Computed values

copper (Cu) in Fm-3m | ADP (force field) | shear modulus (VRH average) 47.88 GPa | E_VRH 128.9 GPa | stiffness matrix element C11 171.3 GPa | stiffness matrix element C12 124.0 GPa | stiffness matrix element C44 76.50 GPa | Hill-averaged Poisson ratio 0.346 [experiment: shear modulus = 48 GPa (fcc), Young's modulus = 125 GPa (fcc), C11 = 168.4 GPa (fcc), C12 = 122.5 GPa (fcc), C44 = 75.4 GPa (fcc), Poisson's ratio = 0.34 (fcc, 298 K)]
ZrTaSi₂ in Pmmm | MACE-MPA-0 (machine-learned potential) | shear modulus (VRH average) 54.61 GPa | E_VRH 145.2 GPa | Hill-averaged Poisson ratio 0.330 | polycrystalline P-wave velocity 5.154 km s⁻¹ | aggregate shear-wave velocity VS 2.597 km s⁻¹ | Debye temperature from elastic constants 338.3 K
cesium silver iron chloride (Cs₂AgFeCl₆) in P4/mmm | SevenNet-0 (machine-learned potential) | shear modulus (VRH average) 10.96 GPa | E_VRH 28.34 GPa | stiffness matrix element C11 48.19 GPa | stiffness matrix element C12 20.23 GPa | stiffness matrix element C13 13.45 GPa | stiffness matrix element C33 26.44 GPa
ordered ZnS₀.₅Se₀.₂₅Te₀.₂₅ in Pmm2 | PBEsol | shear modulus (VRH average) 29.40 GPa | E_VRH 76.89 GPa | Hill-averaged Poisson ratio 0.308 | polycrystalline P-wave velocity 4.595 km s⁻¹ | aggregate shear-wave velocity VS 2.422 km s⁻¹
ordered ZrNiGe₀.₅Si₁.₅ in Pm | SevenNet-l3i5 (machine-learned potential) (remark: doubtful: it relaxed to a cell whose proportions differ from the given one's by over 8%) | shear modulus (VRH average) 38.70 GPa | E_VRH 105.4 GPa
ordered Hg₀.₅Cd₀.₅Se in P3m1 | PBE | shear modulus (VRH average) 13.69 GPa | E_VRH 37.18 GPa | stiffness matrix element C11 63.30 GPa | stiffness matrix element C12 37.50 GPa | stiffness matrix element C13 29.86 GPa | stiffness matrix element C33 72.33 GPa
MoSiC2 in P63mc | PET-OMat-S (machine-learned potential) | shear modulus (VRH average) 74.58 GPa | E_VRH 198.9 GPa | stiffness matrix element C11 299.6 GPa | stiffness matrix element C12 162.8 GPa | stiffness matrix element C13 114.1 GPa | stiffness matrix element C33 415.1 GPa
L12 Pt₃Ag | PET-MAD-S 1.6 (machine-learned potential) | shear modulus (VRH average) 46.34 GPa | E_VRH 128.9 GPa | stiffness matrix element C11 238.7 GPa | stiffness matrix element C12 175.7 GPa | stiffness matrix element C44 60.04 GPa | Hill-averaged Poisson ratio 0.391
MnZn₂Te₃ in Cm | PET-OMat-S (machine-learned potential) | shear modulus (VRH average) 16.01 GPa | E_VRH 42.52 GPa | Hill-averaged Poisson ratio 0.328 | polycrystalline P-wave velocity 3.467 km s⁻¹ | aggregate shear-wave velocity VS 1.754 km s⁻¹ | Debye temperature from elastic constants 187.9 K
zinc-blende MgSe in F-43m | r2SCAN | shear modulus (VRH average) 18.02 GPa | E_VRH 48.31 GPa | energy relative to wurtzite 5.11 meV per atom | Hill-averaged Poisson ratio 0.341 | polycrystalline P-wave velocity 4.770 km s⁻¹
In₂GaScSb₄ in P3m1 | MACE-MPA-0+D3(BJ) (machine-learned potential) | shear modulus (VRH average) 10.26 GPa | E_VRH 28.62 GPa | stiffness matrix element C11 61.72 GPa | stiffness matrix element C12 34.39 GPa | stiffness matrix element C13 34.24 GPa | stiffness matrix element C33 84.61 GPa
NaTe₂O₆ in Fd-3m | MACE-MPA-0 (machine-learned potential) | shear modulus (VRH average) 49.85 GPa | E_VRH 124.6 GPa | stiffness matrix element C11 138.1 GPa | stiffness matrix element C12 55.14 GPa | stiffness matrix element C44 56.36 GPa | Hill-averaged Poisson ratio 0.249
cubic gallium nitride | PET-OMat-S (machine-learned potential) | shear modulus (VRH average) 106.0 GPa | E_VRH 262.1 GPa | stiffness matrix element C11 252.8 GPa | stiffness matrix element C12 121.8 GPa | stiffness matrix element C44 146.5 GPa | Hill-averaged Poisson ratio 0.236 [experiment: C11 = 285 GPa (4.7 K, picosecond acoustics); GaN (F-43m): Young's modulus = 293 GPa (film, Berkovich nanoindentation), C12 = 149 GPa (film, 515 nm, 295 K, surface Brillouin scattering), C44 = 157.7 GPa (film, 515 nm, 295 K, surface Brillouin scattering); GaN (P63mc): shear modulus = 123 GPa (isotropic average of measured elastic constants), Poisson's ratio = 0.255 (isotropic average of measured elastic constants)]
Sn₂Si₄C₅Ge in Pm | PET-OMAD-S (machine-learned potential) | shear modulus (VRH average) 104.3 GPa | E_VRH 252.7 GPa | Hill-averaged Poisson ratio 0.211 | polycrystalline P-wave velocity 7.518 km s⁻¹ | aggregate shear-wave velocity VS 4.549 km s⁻¹ | Debye temperature from elastic constants 632.7 K
Cd₂HgS₂Se in P3m1 | PET-OMAD-S (machine-learned potential) | shear modulus (VRH average) 15.22 GPa | E_VRH 41.87 GPa | stiffness matrix element C11 81.99 GPa | stiffness matrix element C12 45.66 GPa | stiffness matrix element C13 40.83 GPa | stiffness matrix element C33 87.08 GPa
CdSc2O4 in Fd-3m | PBEsol | shear modulus (VRH average) 57.04 GPa | E_VRH 152.2 GPa | stiffness matrix element C11 203.4 GPa | stiffness matrix element C12 128.3 GPa | stiffness matrix element C44 75.49 GPa